{"compound": "MgTiTeO6", "space_group": "P42nm", "method": "DFT-r2SCAN", "volume [Å³ per atom]": 10.8}
{"compound": "Cs2Co3Se4", "space_group": "Ibam", "method": "DFT-r2SCAN", "largest site-resolved magnetic moment [μB]": 2.31, "Js [T]": 0.00, "FM stabilisation energy against the most favourable competing order [meV per magnetic atom]": -146}
{"compound": "CsLaCdTe3", "space_group": "Cmcm", "method": "HSEsol", "volume [Å³ per atom]": 39.2, "experiment": "volume 39.28 Å³/atom (293 K, diffraction)"}
{"compound": "Mn2ZrN2", "space_group": "C2/m", "method": "r2SCAN+rVV10", "net spin moment [Bohr magnetons per atom]": 0.00}